First-principles data

Q: What does PET-OMat-S (machine-learned potential) give for InTlNSb in P3m1?
A: The volume per atom is 24.3 Å3/atom.

Q: What does PBE give for Pb4SeS3 in Pm-3m?
A: The volume per atom is 27.9 Å3/atom.

Q: What does PBE give for As2K2Ti in Ibam, No. 72?
A: The volume per atom is 32.1 Å3/atom.

Q: What does PBE give for ordered Mg0.25Zn0.75O in P3m1, No. 156 (biaxially strained by -1% in the (0001) plane)?
A: The volume per atom is 12.2 Å3/atom.

Task: estimate the LDA result for Cd3Cu3P4 in P-42m, No. 111 (at 4 GPa).
Answer: volume per atom 17.4 Å3/atom

Task: estimate the CHGNet 0.3.0 (machine-learned potential) result for ordered Hf0.25Zr0.75O2 in C2/m, No. 12.
Answer: volume per atom 13.2 Å3/atom

Task: estimate the MACE-MPA-0 (machine-learned potential) result for TiCrC2 in R-3m (+2% uniaxial strain along [11-20]).
Answer: volume per atom 9.0 Å3/atom

Q: What does PBE+D3 give for ordered Mg0.75Zn0.25S in P4/mmm, No. 123?
A: The volume per atom is 17.2 Å3/atom.

Task: estimate the PBEsol result for Al6C10Hf3V3 in P-3m1, No. 164.
Answer: volume per atom 10.9 Å3/atom

Task: estimate the PET-MAD-S 1.6 (machine-learned potential) result for Ag3In3SnSb in Pm.
Answer: volume per atom 23.8 Å3/atom

Task: estimate the PBEsol result for ordered HgSe0.5Te0.5 in P3m1, No. 156 (at 8 GPa).
Answer: volume per atom 28.0 Å3/atom

Q: What does PBEsol give for ordered InP0.5Sb0.5 in P-4m2, No. 115?
A: The volume per atom is 29.8 Å3/atom.

Q: What does GFN1-xTB (tight binding) give for MoS8TaW2 in Pmm2, No. 25 (uniaxial strain ∥ [100]: +2.4%)?
A: The volume per atom is 17.2 Å3/atom.

Task: estimate the PBEsol result for PdPtSe2Te2 in P2/m, No. 10.
Answer: volume per atom 21.9 Å3/atom

Task: estimate the PBEsol result for Ta3NbO10 in Pm (at 20 GPa).
Answer: volume per atom 12.7 Å3/atom

Task: estimate the rev-vdW-DF2 result for B3InN2P2 in Cm, No. 8.
Answer: volume per atom 11.3 Å3/atom

Q: What does PBEsol give for CuInO2 in P3m1?
A: The volume per atom is 13.6 Å3/atom.
When CuInO2 (R-3m) is measured, the volume is 13.60 Å³/atom (diffraction).

Q: What does revPBE give for BaCo2SbAsO8 in R3?
A: The volume per atom is 14.8 Å3/atom.

Q: What does LAK give for IrCoSi4 in R-3m (at 16 GPa)?
A: The volume per atom is 13.0 Å3/atom.

Task: estimate the r²SCAN result for Bi2RuFeO6 in R3 (-1.6% uniaxial strain along [0001]).
Answer: volume per atom 12.4 Å3/atom

Q: What does PBEsol give for CoGe2Ni3Si2 in P4mm, No. 99 (uniaxial strain ∥ [001]: +1.6%)?
A: The volume per atom is 12.1 Å3/atom.

Task: estimate the PBE+U result for Ca2Fe2O5Sr in Immm, No. 71.
Answer: volume per atom 13.8 Å3/atom

Q: What does PBE give for IrNa4O4 in I4/m, No. 87 (uniaxial strain ∥ [110]: -2.4%)?
A: The volume per atom is 13.7 Å3/atom.

Task: estimate the SevenNet-l3i5 (machine-learned potential) result for BiCoO3 (bismuth cobaltite) in R3c, No. 161.
Answer: volume per atom 12.7 Å3/atom